{"compound": "Hg4Se3S", "space_group": "P-43m", "method": "LDA", "volume per atom [A^3/atom]": 27}
{"compound": "Mo₃TlTe₃", "space_group": "No. 176", "method": "PBE", "volume per atom [A^3/atom]": 27, "lab value": "volume 25.20 Å³/atom (diffraction)"}
{"compound": "ordered CdTe₀.₂₅Se₀.₇₅", "space_group": "No. 215", "method": "PBE+D3(BJ)", "volume per atom [A^3/atom]": 30}
{"compound": "ordered Al₀.₅In₀.₅N", "space_group": "No. 115", "method": "r2SCAN", "volume per atom [A^3/atom]": 13}